| compound | symmetry | case | functional | remark | theoretical Eg [eV] | experiment |
|---|---|---|---|---|---|---|
| Ta₂Br | C2/m, #12 | on the lattice of Ta2Cl | LDA | - | 0.00 | - |
| ordered MoS₁.₅Se₀.₅ | - | freestanding sheet, +0.75% uniaxial strain along a shortest lattice vector | r²SCAN | - | 1.58 | - |
| MgZn₂O₃ | Imm2, #44 | at 15 GPa | GGA-PBE | - | 1.65 | MgZn2O3 (alloy, P63mc): band gap = 3.99 eV (film, optical transmission) |
| β-MoGe₂ | I4/mmm, #139 | - | GGA-PBEsol | - | 0.00 | MoGe2 (phase not stated): band gap = 0 eV (metallic, no gap) |
| ordered Cd₀.₅Zn₀.₅Cl₂ | - | freestanding sheet | HSE06@PBE | - | 5.34 | - |
| ordered In₀.₅Al₀.₅P₀.₅Sb₀.₅ | R3m, #160 | -1% biaxial strain in the (0001) plane | LDA | doubtful: the gap is so narrow that the bands may be crossed or inverted | 0.04 | - |
| K₂Te₃ | Pnma, #62 | +0.75% biaxial strain in the (001) plane | HSE06 | doubtful: the k-points may have missed a band edge, or a crossing of bands | 1.41 | - |
| ordered Sn₀.₅Ge₀.₂₅Si₀.₂₅O₂ | Cmm2, #35 | -3.6% biaxial strain in the (010) plane, other dimensions held | HSE06@PBE | - | 4.29 | - |
| MnTi₂SnO₆ | R3, #146 | +1% biaxial strain in the (0001) plane | GGA-PBE | - | 1.19 | - |
| WS₂ | P6₃/mmc, #194 | +4.5% uniaxial strain along [1-100], other dimensions held | GW (G0W0 from PBE) | - | 1.26 | unstrained WS2 (2H, P63/mmc): band gap = 1.35 eV |
| ordered InP₀.₂As₀.₈ | Cm, #8 | - | r2SCAN+D4 | - | 0.25 | - |
| HfVN₂ | P4/mmm, #123 | -1.2% uniaxial strain along [100] | GGA-PBE | not the ground state | 0.00 | - |
| TiPtSi | F-43m | -0.8% biaxial strain in the (001) plane | GW (G0W0 from PBEsol) | - | 1.23 | - |
| ordered InSe₀.₇₅S₀.₂₅ | P3m1, #156 | P3m1 order with 17% unlike pairs | optB88-vdW | - | 0.30 | - |
| TiSiO₄ | Cmmm, #65 | +1% biaxial strain in the (001) plane, other dimensions held | GGA-PBE | - | 1.12 | - |
| HfZr2TiO8 | C222 | -2% biaxial strain in the (001) plane | GW (G0W0 from PBE) | - | 4.71 | - |
| gamma′-Fe₃NiN | - | - | GGA-PBE | - | 0.00 | - |
| Na₂SiO₃ | Cmc2₁, #36 | - | HSE06@PBE | - | 5.68 | - |
| spinel Y₂CdS₄ | Fd-3m, #227 | -0.5% biaxial strain in the (001) plane | HSE06@PBE | - | 2.13 | - |
| Cd₃Be₃SSe₅ | P3m1, #156 | -4.5% biaxial strain in the (0001) plane | GGA-PBE | - | 0.37 | - |
| CdSnO₂ | I4mm, #107 | - | LDA+U | - | 0.58 | - |
| cubic PbTiO3 | Pm-3m | - | GW (G0W0 from PBE) | - | 3.05 | - |
| SnSiO4 | Cmmm | - | HSE06@PBE | - | 3.66 | - |
| Ba₂AlTaO₆ | P4/mmm, #123 | +2% biaxial strain in the (100) plane, other dimensions held | vdW-DF-C09 | - | 0.86 | - |